Q: What does GGA-PBE give for TiVO3 (R-3) (-2% biaxial strain in the (0001) plane) (remark: not the ground state)?
A: The computed band gap is 0.00 eV.

Q: What does vdW-DF give for Ga4Te2SeS (Cm)?
A: The computed band gap is 0.54 eV.

Q: What does GGA-PBEsol give for IrSb3 (Im-3)?
A: The computed band gap is 0.17 eV.

Task: estimate the DFT-LDA result for ordered Cd0.8Hg0.2Te (R3m) (remark: doubtful: the gap is so narrow that the bands may be crossed or inverted).
Answer: computed band gap 0.05 eV
As measured, Cd0.8Hg0.2Te (alloy, F-43m) has a band gap of 1.05 eV (300 K, optical transmission).

Task: estimate the HSE06@PBE result for ordered Ga0.5Al0.5P0.75As0.25 (Pm) (+3.6% biaxial strain in the (100) plane).
Answer: computed band gap 1.61 eV

Task: estimate the rev-vdW-DF2 result for ordered CoGe0.25Si0.75 (R3) (+3.6% shear strain between [0001] and [11-20]).
Answer: computed band gap 0.00 eV

Task: estimate the GGA-PBE result for ordered Cd0.5Zn0.5S (P3m1).
Answer: computed band gap 1.30 eV

Q: What does DFT-LDA give for PtAs2 (C2/c)?
A: The computed band gap is 0.34 eV.
As measured, PtAs2 (Pa-3) has a band gap of 0.8 eV (polycrystal, thermal gap, approximate, sintered sample, from 700-1000 K data, resistivity vs temperature).

Q: What does rev-vdW-DF2 give for ordered GaSe0.75S0.25 (P3m1) (+2.4% shear strain between [11-20] and [0001])?
A: The computed band gap is 0.72 eV.

Task: estimate the vdW-DF-cx result for ordered Hf0.5Zr0.5O2 (R-3m).
Answer: computed band gap 3.52 eV

Q: What does GGA-PBEsol give for ordered In0.2Ga0.8P0.8Sb0.2 (R3m) (on the lattice of InGa4As4Sb)?
A: The computed band gap is 0.00 eV.

Task: estimate the r2SCANh result for Al3PAs2 (P3m1).
Answer: computed band gap 2.19 eV

Task: estimate the HSE06@PBE result for AlN (F-43m).
Answer: computed band gap 4.62 eV
In the lab, it shows a band gap of 5.34 eV (zinc blende, indirect).

Task: estimate the PBE0 result for Ba2TiSnO6 (Amm2).
Answer: computed band gap 4.49 eV

Task: estimate the HSE06 hybrid DFT result for TiSn2PtSe8 (C2/m) (on the lattice of ZrSn2PtSe8).
Answer: computed band gap 0.68 eV

Task: estimate the PBE0@PBE result for Ge4SSe2Te (Pm) (+1% biaxial strain in the (001) plane).
Answer: computed band gap 1.81 eV